Calculated properties

DFT (r2SCAN) gives monoclinic HfVO4(001) surface in P2_1/c (15.3 Å slab) an IP of 4.5 eV.
DFT (PBE) gives scheelite-type YVO4(001) surface in I4_1/a (11.1 Å slab) an IP of 7.2 eV.
PBE+D3(BJ) predicts that an ultrathin sheet of monoclinic BiSb3Se2Te4 in Pm (1-layer slab) (remark: doubtful) has an IP of 4.9 eV.
hybrid DFT (HSE06) gives orthorhombic Cd2Hg3SeTe4(100) surface in Imm2 (9.1 Å slab) an IP of 5.6 eV.
HSE06@PBE gives monoclinic Pb2SnS3(010) surface in P2_1/m (6.3 Å slab) an IP of 4.7 eV.
DFT (r2SCAN) predicts that trigonal BaCd2P2(11-20) surface in P-3m1 (8.9 Å slab) has an IP of 4.0 eV.
DFT (PBE) predicts that tetragonal Y2ScInN4(100) surface in I-4m2 (4.8 Å slab) has an IP of 3.4 eV.
RPBE+D3 predicts that the (11-20) surface of Al2NP in P3m1 (6.9 Å film) has an IP of 5.2 eV.
DFT (LDA) predicts that an ultrathin sheet of β-InSe (1-layer slab) has an IP of 6.2 eV.
PW91 gives t-HfO2(100) surface (21.6 Å slab) an IP of 6.0 eV.
DFT (r2SCAN) predicts that the (10-10) surface of SnC in P63mc (12.3 Å film, hydrogen-capped) has an IP of 4.6 eV.
DFT (PBEsol) predicts that a thin (001)-oriented layer of AlN (film thickness ~10 Å) has an IP of 4.8 eV.
DFT (PBEsol) gives tetragonal CdZnTe2(110) surface in I-42d (8.9 Å slab) an IP of 5.2 eV.
DFT (PBEsol) predicts that an ultrathin sheet of MgSn3O4 (remark: doubtful) has an IP of 5.4 eV.
HSE06@PBE gives tetragonal NaGaTe2(101) surface in I4/mcm (13.0 Å slab) an IP of 5.3 eV.
DFT (PBEsol) gives monoclinic Li2Ga2Se3S(010) surface in Cm (5.9 Å slab) an IP of 5.8 eV.
Experimentally, the (110) surface of AlSb (F-43m) has an ionisation energy of 5.22 eV ((110) face). RPBE+D3 gives AlSb(110) surface (8.7 Å slab) an IP of 4.8 eV.
HSE03 predicts that wolframite-type ScTaO4(001) surface (10.1 Å slab) has an IP of 7.6 eV.
DFT (PBEsol) predicts that an ultrathin sheet of 1T-PtSe2 in P-3m1 (2 ML) has an IP of 4.8 eV.
Experiment gives SnSe (orthorhombic (GeS-type, Pnma)) an ionisation energy of 4.92 eV ((100) face, XPS secondary cut-off). rev-vdW-DF2 gives a sheet of α-SnSe in Pnma (2 layers) an IP of 4.5 eV.
PW91 predicts that orthorhombic MgZn3O4(010) surface in Amm2 (7.9 Å slab) has an IP of 5.9 eV.
r²SCAN+rVV10 predicts that a sheet of VCl3 in R-3 (1 layer) has an IP of 6.6 eV.
DFT (PBEsol) predicts that trigonal CuGaS2(11-20) surface in P3m1 (3.7 Å slab) has an IP of 5.5 eV.
DFT (PBE) gives rhombohedral BaSrO2(11-20) surface in R-3m (3.8 Å slab) an IP of 3.1 eV.
WC gives an ultrathin sheet of SiAs an IP of 5.4 eV.
PBE+U predicts that an ultrathin sheet of GeCrTe3 has an IP of 4.8 eV.
When the (110) surface of ZnTe (F-43m) is measured, the ionisation energy is 5.76 eV ((110) face). HSE06@PBE gives ZnTe(110) surface (4.4 Å slab) an IP of 5.9 eV.
DFT (PBEsol) predicts that an ultrathin sheet of In2Sb6Se6TeS5 (remark: doubtful) has an IP of 5.4 eV.
RPBE gives the (11-20) surface of GaAlSb2 in R3m (8.8 Å film) an IP of 4.6 eV.
DFT (PBE) predicts that trigonal MgSiN2(11-20) surface in P3m1 (6.2 Å slab) has an IP of 5.0 eV.
Measurements on SnS (Pnma) find an ionisation energy of 4.71 eV (single crystal, 300 K, XPS). DFT (LDA) gives orthorhombic SnS(010) surface in Pnma (8.1 Å slab) an IP of 5.2 eV.
DFT (PBE) gives an ultrathin sheet of TlGaSSe (remark: doubtful) an IP of 5.3 eV.